DFT results

SrZr4SbN2 [Cmcm], He_i center by r²SCAN -> binding energy of one added He atom -0.63 eV, volume that one added He atom takes up 4.3 Å³, change of the cell's net moment with one He atom added 0.00 μB
Ag7ZnMnIn7Te12Se4 [P1] by HSE -> calculated band gap 1.07 eV
dichromium phosphide [P21/m] by r²SCAN -> shear modulus 84 GPa, Young's modulus 168 GPa
BaCo2(AsO4)2 [R-3] by r2SCAN+U -> volume 13.1 Å³ per atom [experimental value: volume = 13.08 Å³/atom (293 K, diffraction)]
CaBe2Te2 [R-3m] by HSE -> calculated band gap 0.00 eV
iron gallium aluminum selenide (FeGaAlSe4) [I-4] by r²SCAN -> density 4.58 g/cm³, energy above competing phases 8 meV/atom, cohesive energy 3.75 eV/atom
Cu5CdSi8O20(OH)4 [P-1], scheme: MBD-FI, parts: layers by HSE06+TS (on r2SCAN+U+rVV10's structures) -> exfoliation energy in HSE06+TS 19.9 meV/Å²
W2TeS3 [P3m1] by r²SCAN -> volume 20.7 Å³ per atom
cesium gold sulfide (CsAu3S2) [P-3m1], (11-20)-oriented surface by r2SCAN+rVV10 -> surface energy 0.42 J/m²
Pd2Cu5Hg2 [Cmmm] by r²SCAN -> density 11.77 g/cm³, energy above competing phases 51 meV/atom, cohesive energy 3.23 eV/atom, states at Fermi level 0.30 per eV per atom
potassium lanthanum arsenide (K3LaAs2) [Ibam], (110)-oriented surface by r²SCAN -> surface energy 0.33 J/m²
YNi4Sn [Cmmm], (201) surface, no spin by r²SCAN -> surface energy 1.69 J/m²
Ti3VC3N [I4132], (100)-oriented surface by r²SCAN -> surface energy 1.59 J/m²
scandium monogermanide [Cmcm], (101)-oriented surface by r²SCAN -> surface energy 1.09 J/m²
corundum-type dicobalt trioxide by HSE -> strongest infrared line in HSE06 616 cm⁻¹, strength of the strongest infrared line in HSE06 1037 km/mol per formula unit, strength per volume of all the infrared lines in HSE06 59.59 km/mol per Å³, share of the strongest infrared line in the strength of all, in HSE06 42 %, highest vibration at Γ, without the longitudinal shift, in HSE06 738 cm⁻¹
Mg4Cd4Zn7GeSe16 [P1] by HSEsol -> formation energy -0.87 eV per atom
Ca15Ge8SiO32 [P1] by r²SCAN -> volume 14.4 Å³ per atom
thallium(I) hexafluoroarsenate [R-3] by r²SCAN -> net magnetic moment 0.00 μB per atom
ReAsS [Pmn21] by r²SCAN -> volume 16.4 Å³ per atom
hafnium tantalum carbide (HfTaC2) [I41/amd] by r²SCAN -> density 13.59 g/cm³, energy above competing phases 15 meV/atom, cohesive energy 8.30 eV/atom, states at Fermi level 0.26 per eV per atom [experimental value: Ta0.5Hf0.5C (alloy, rock salt, Fm-3m): density = 13.6 g/cm³ (X-ray diffraction)]
Y2SiS [R-3m] by r2SCAN+rVV10 -> volume 23.1 Å³ per atom
mercury tantalum oxide (Hg2Ta2O7) [Fd-3m], gap: HSE06, wavelength: 589, thickness: 500 by r2SCAN with independent particles and HSE06's gap, at long wavelengths -> long-wave refractive index by independent particles 2.32, long-wave birefringence by independent particles 0.000
Zn4Be6Ge3Si7N20 [Pm] by a search for surface states (r2SCAN) -> calculated part of the gap that surface states fill 0.14 eV, calculated reach of filled surface states into the gap 0.05 eV, calculated reach of empty surface states into the gap 0.08 eV
SrPd intermetallic [Pm-3m] by r²SCAN -> net magnetic moment 0.00 μB per atom
ThP [Fm-3m] by r²SCAN -> net magnetic moment 0.00 μB per atom
iridium(IV) oxide [P-3m1] by r²SCAN (remark: the magnetic order is undecided) -> largest atomic moment 0.17 μB, magnetisation 0.13 T, size of the spin polarisation at Fermi level 6 %, lead of parallel spins over the best other order 1 meV per magnetic atom
Li2Be7Nb2O11 [P3m1] by r²SCAN -> density 4.20 g/cm³, energy above competing phases 51 meV/atom, cohesive energy 6.15 eV/atom
KMn2F5 [Cmmm] by r2SCAN+U -> formation energy -2.97 eV per atom
Cu3SeBr2 [Imm2], (051)-oriented surface by r²SCAN -> surface energy 0.19 J/m²
strontium neodymium gallium oxide (SrNd2Ga2O7) [P42/mnm] by r²SCAN -> shear modulus 75 GPa, Young's modulus 194 GPa
nickel silicide (Ni3Si2) [R-3m] by r²SCAN -> bulk modulus 188 GPa
Hf2Ta4Rh5Ir2Sb7 [C2], (102)-oriented surface by r²SCAN -> surface energy 1.77 J/m²